Calculated properties

QSGW gives GaAlS2Se in Cm (-0.5% biaxial strain in the (100) plane) a calculated min. direct gap of 3.981 eV.
LDA gives CsAuF6 in R-3m a calculated min. direct gap of 2.342 eV.
MGGAC gives ordered BeCd0.5Zn0.5Te2 in P3m1 a hole effective mass mh* harmonically averaged over directions of 0.446 m_0.
rSCAN predicts that ordered Ta0.25Nb0.75Mo in Pmmm has a DOS near EF (about ±0.2 eV) of 0.586 states/eV per atom.
HSE06 predicts that NaAlS2 in P-3m1 (remark: doubtful: it includes the strain energy of another functional's geometry) has a formation energy of -1.29 eV per atom.
HISS predicts that Ta4Nb4MnFe in Cmmm (remark: doubtful: the cells may be in different spin or electronic states, so their differences needn't come from the stated change) has a mixing enthalpy with respect to I4/mmm Ta2Nb2Mn and I4/mmm Ta2Nb2Fe of 53.59 meV atom⁻¹.
PBEsol+DMFT predicts that Rh2PdZn3 in P4/mmm ((100) in-plane biaxial strain of -0.5%) has a max. long-lived d moment (PM state) of 0.065 μB, a maximum instantaneous local moment of a d shell of 1.041 μB and a quasiparticle mass enhancement factor m*/mb of 1.126.
r2SCAN50 predicts that SbAs3O4F4 in P1 has a calculated E_gap of 7.50 eV.
PBEsol gives Ca2RhNiGe2 in P-4m2 an elastic constant C33 of 73.98 GPa, an elastic constant C44 of 38.47 GPa, a polarization-averaged intraband plasma energy of 3.619 eV, a bare in-plane plasma frequency ωp,ab of 3.764 eV, an intraband plasma frequency ωp (E ∥ c) of 3.307 eV and a ρ × λ (directional average) of 13.07 10⁻¹⁶ Ω m².
PBEsol predicts that Zr2N in R-3m (remark: without LO-TO splitting) has a top zone-centre optical mode of 543 cm⁻¹.
HSEsol gives white tin (Sn) a calculated E_gap of 0.00 eV. In the lab, Sn (I41/amd) shows a band gap of 0 eV (a metal, no gap).
vdW-DF3-opt1 predicts that Li2O in Pnma ((001) in-plane biaxial strain of +2.4%) has a total energy per atom referenced to zero strain of 4.695 meV atom⁻¹ and an average in-plane stress (tensile positive) of 3.999 GPa.